arsenious oxide in P21, No. 4 by r2SCAN+D4 => min ω_opt(Γ) 32 cm⁻¹, maximum zone-center phonon frequency with LO-TO splitting 842 cm⁻¹, out-of-plane static relative permittivity εr 5.14
Mg3Pd3Zn2 in Immm, No. 71, (001)-oriented surface by RPA, on RPBE's structures => adsorption energy of OH in the random phase approximation -1.12 eV, adsorption energy ΔE_ads of O at the random-phase approximation (RPA) level -0.87 eV, RPA adsorption energy of O relative to that of OH 0.25 eV
CsSbSe2 in P21/c, No. 14 by r2SCAN+rVV10 => ρ_calc 4.85 g/cm³, decomposition energy (negative if stable) -19 meV/atom, cohesive energy Ec 3.08 eV/atom [expt.: density 4.92 g/cm³ (direct density measurement)]
Ag5Pd6Sn in Pmmm, No. 47 by DFT (r2SCAN) => ΔEf -0.21 eV/atom
caesium hexafluoroantimonate in R-3, No. 148 by hybrid DFT (HSE06) => calculated direct gap Eg^dir 7.92 eV
LuNaO6Ti2 in Pmn21, No. 31 by r2SCAN (on a learned potential's structures, which DFT didn't relax again where its forces were small, with any size correction from that potential's own relaxations) => migration energy Em of H_i along the easiest route 0.588 eV
Mg3Pt in P63cm by DFT (r2SCAN) => net spin moment 0.00 μB/atom
AlHfPt in P-62c, No. 190 by DFT (r2SCAN) => shear modulus μ 64 GPa, modulus of elasticity 170 GPa
Pb8In15SbO40 in Cm by DFT (r2SCAN) => volume per atom 15.1 Å³/atom
AgAl4Cu3Te8 in P1, No. 1 by r2SCAN+rVV10 => bulk modulus B 57 GPa
Ga2H2O9STe in P21/m, No. 11 by G₀W₀@r2SCAN => bandgap calculated with G0W0 7.18 eV
thortveitite-type indium digermanate by hybrid DFT (HSE06) => calculated band gap 3.83 eV [expt.: band gap 4.43 eV]
Ba7O24U7 in P1, No. 1 by r2SCAN+U (remark: the magnetic order is undecided) => max. atomic moment 1.63 μB, μ_0M_s 0.04 T, energy by which FM order is favored over the best competing order -4 meV per magnetic atom
BeN4Si2Zn in Pc, No. 7, (010)-oriented surface, atoms: as cut by DD-RSH-CAM, as a correction to r2SCAN+rVV10 => ionization energy (IE) calculated with the DD-RSH-CAM hybrid functional 7.42 eV, electron affinity (EA) from the DD-RSH-CAM hybrid functional 0.56 eV
Y4Sb3Se in Cmmm by r2SCAN+rVV10 => volume per atom 28.1 Å³/atom
Ag18N6O18PdSe5 in P3, No. 143, spin polarization neglected by DFT (r2SCAN) => ρ_calc 6.61 g/cm³, cohesive energy Ec 3.11 eV/atom
NiAs-type titanium monoarsenide by DFT (PBEsol) => volume per atom 17.1 Å³/atom
Y2ZnAl3 in R-3m by DFT (r2SCAN) => ΔEf -0.54 eV/atom
BaNd2NiO5 in Immm by hybrid DFT (HSE06) => volume per atom 14.8 Å³/atom [expt.: volume 14.70 Å³/atom (diffraction)]
Th(SeO3)2 in P21/c by hybrid DFT (HSE06) => calculated band gap 5.57 eV
GeNa3Te3 in P21/c, No. 14 by DD-RSH-CAM with spin-orbit coupling => calculated band gap 2.52 eV
Al4Ga2O10 in Pnnm, No. 58 by G0W0 with the Bethe-Salpeter equation (from r2SCAN) => calculated Eg^opt (G0W0+BSE) 4.47 eV, lowest G₀W₀-BSE excitation energy at Q = 0 4.48 eV, calculated electron–hole binding energy counted in the optical gap E_opt 2.51 eV
Li2S3Sn in C2/c, No. 15 by r2SCAN+rVV10 => ρ_calc 3.52 g/cm³, decomposition energy (negative if stable) -24 meV/atom, cohesive energy Ec 3.71 eV/atom [expt.: density 3.507 g/cm³ (monoclinic, X-ray density)]
Pd3Se4 in Fd-3m, (210) surface by RPBE => surface energy 0.37 J m⁻²
AgGe2Sr in Pnma, No. 62 by DFT (r2SCAN) => calculated band gap 0.00 eV
Cu4Hf3Si2 in P-62m, No. 189 by DFT (PBEsol) => net spin moment 0.00 μB/atom
P2Ru4Zn in Pnma, No. 62, (201)-oriented surface by RPBE => surface energy 1.53 J m⁻²
AgCu2PS4 in Pmn21, No. 31 by DFT (r2SCAN) => calculated band gap 1.52 eV
Ag2CdSiTe4 in I-42m, No. 121, spin polarization neglected by r2SCAN+rVV10 => bulk modulus B 48 GPa
strontium titanium trioxide in P63/mmc, No. 194 by hybrid DFT (HSE06) => calculated direct gap Eg^dir 3.34 eV, calculated Eg (with SOC) 3.34 eV [expt.: SrTiO3 (cubic perovskite): smallest direct gap 3.75 eV (298 K, Gamma-Gamma); SrTiO3 (cubic perovskite, Pm-3m): band gap 3.2 eV]
Hf3LaN5 in Cmcm, No. 63 by hybrid DFT (HSE06) => calculated direct gap Eg^dir 1.21 eV, calculated Eg (with SOC) 0.96 eV
AlSiCN in P3m1, interstitial S by r2SCAN, against HSE06's band edges => position of the defect's donor level below E_CBM 3.36 eV, deepest defect level measured from the nearest band edge 1.06 eV